Simulation summary

Nb3Mo5N8 [Cm, monoclinic], +1.6% uniaxial deformation along [100] by DFT (PBE) → average volume per atom 10 Å^3/atom
Ga4Te2SeS [Pm, monoclinic] by DFT (PBE) → average volume per atom 29 Å^3/atom
Pb2Bi2Se5 [P-3m1, trigonal], +2% (0001) biaxial strain by GFN1-xTB (tight binding) → average volume per atom 26 Å^3/atom
lithium hexachloroniobate (LiNbCl6) [R-3, rhombohedral] by PW91 → average volume per atom 26 Å^3/atom
SnTiO4 [I41/amd] by PET-MAD-S 1.6 (machine-learned potential) → average volume per atom 12 Å^3/atom
stannite-type Cu2ZnGeTe4 by r2SCAN meta-GGA → average volume per atom 27 Å^3/atom
InGaN2 [P3m1, trigonal] by SCAN → average volume per atom 14 Å^3/atom
YbGePCl [R3m], +0.8% biaxial strain in the (0001) plane by rev-vdW-DF2 → average volume per atom 24 Å^3/atom
CuZnPI [Pmm2], at 1 GPa by vdW-DF-C09 → average volume per atom 23 Å^3/atom
AlS [I4/mcm], at 2 GPa by DFT (PBEsol) → average volume per atom 19 Å^3/atom
CoPtNi6 [P4/mmm, tetragonal] by EAM (force field) → average volume per atom 11 Å^3/atom
Mg3Zn2O5 [I4/mmm], at 20 GPa by revTPSS → average volume per atom 9 Å^3/atom
CrVS4 [P-6m2, hexagonal] by PBE+D3(BJ) → average volume per atom 16 Å^3/atom
Sc4AlGaN6 [C2] by DFT (PBE) → average volume per atom 11 Å^3/atom
In2ScGa2AlN6 [Cm, monoclinic] by MACE-MPA-0 (machine-learned potential) → average volume per atom 13 Å^3/atom
FeNiO2 [P4/mmm, tetragonal] by DFT (PBEsol) → average volume per atom 9 Å^3/atom
BiSb3S6 [R3m] by revPBE+D3 → average volume per atom 25 Å^3/atom
W3MoS7Se [P3m1, trigonal], -1% (0001) biaxial strain by GFN1-xTB (tight binding) → average volume per atom 17 Å^3/atom
gamma-sodium disilicate [I4_1/a, tetragonal] by MACE-MPA-0 (machine-learned potential) → average volume per atom 15 Å^3/atom [experiment: volume 14.04 Å³/atom (diffraction)]
Ni2AlSb [P4mm, tetragonal], +3% (100) biaxial strain by MACE-MPA-0 (machine-learned potential) → average volume per atom 15 Å^3/atom
Sr4MoFe3O12 [P4/mmm, tetragonal], -1.5% uniaxial deformation along [100] by PET-OMat-S (machine-learned potential) → average volume per atom 12 Å^3/atom
TaSiC2 [P6_3mc, hexagonal] by DFT (PBEsol) → average volume per atom 12 Å^3/atom
CuCdGaO3 [P3m1], at 8 GPa by r2SCAN meta-GGA → average volume per atom 11 Å^3/atom
B20 CoGe [P213], at 20 GPa by DFT (PBE) → average volume per atom 11 Å^3/atom